{"compound": "AlB2-type scandium diboride", "space_group": "P6/mmm", "method": "SCAN", "volume [Å³/atom]": 10.0, "experiment": "volume = 10.08 Å³/atom (diffraction)"}
{"compound": "rock-salt scandium arsenide", "system": "+1% isotropic strain within the (001) plane", "method": "DFT-r2SCAN", "volume [Å³/atom]": 20.9, "experiment": "unstrained ScAs (Fm-3m): volume = 20.39 Å³/atom (diffraction)"}
{"compound": "full-Heusler LuPd2Sn", "method": "PET-OMAD-S (machine-learned potential)", "volume [Å³/atom]": 18.1, "experiment": "volume = 18.34 Å³/atom (diffraction)"}
{"compound": "WMoN", "space_group": "I-4m2", "method": "DFT-PBE", "density of states within about 0.2 eV of the Fermi level [states/eV per atom]": 0.641}
{"compound": "CrB-type calcium monosilicide", "space_group": "Cmcm", "system": "at 6 GPa", "method": "DFT-PBE", "density of states within about 0.2 eV of the Fermi level [states/eV per atom]": 0.445}
{"compound": "silver subfluoride (Ag2F)", "method": "DFT-PBE", "volume [Å³/atom]": 15.7, "experiment": "volume = 14.56 Å³/atom (diffraction)"}
{"compound": "RuPtAgTa", "space_group": "F-43m", "method": "DFT-PBE", "calculated band gap [eV]": 0.00}
{"compound": "GaBPSb", "space_group": "P3m1", "method": "MACE-MPA-0+D3(BJ) (machine-learned potential)", "elastic constant C44 [GPa]": 29.93, "Poisson's ratio (Hill average)": 0.288, "Vickers hardness (empirical estimate) [GPa]": 6.064, "longitudinal speed of sound in a polycrystal [km/s]": 5.183, "transverse speed of sound in a polycrystal [km/s]": 2.826, "elastic Debye temperature [K]": 350.1}